{"formula": "As1 Bi2 Cl1 Y2", "sg": "P3m1, #156", "xc": "r2SCAN+D3(BJ)", "volume [Å³ per atom]": 29.8}
{"formula": "2H-tungsten diselenide", "sg": "P6₃/mmc, #194", "case": "[0001] axis strained uniaxially by -2.4%", "experimental value": "unstrained WSe2 (P63/mmc): highest zone-centre phonon = 310 cm⁻¹ (resonant Raman scattering)", "xc": "GFN1-xTB (tight binding)", "remark": "without LO-TO splitting", "highest zone-center phonon [cm⁻¹]": 312}
{"formula": "InAl2P3", "sg": "I-4m2", "xc": "PET-OMat-S+D3(BJ) (machine-learned potential)", "volume [Å³ per atom]": 21.8}
{"formula": "YRu3Si2", "sg": "P6/mmm", "case": "-3% biaxial strain in the (0001) plane", "xc": "r2SCAN+rVV10", "calculated band gap [eV]": 0.00}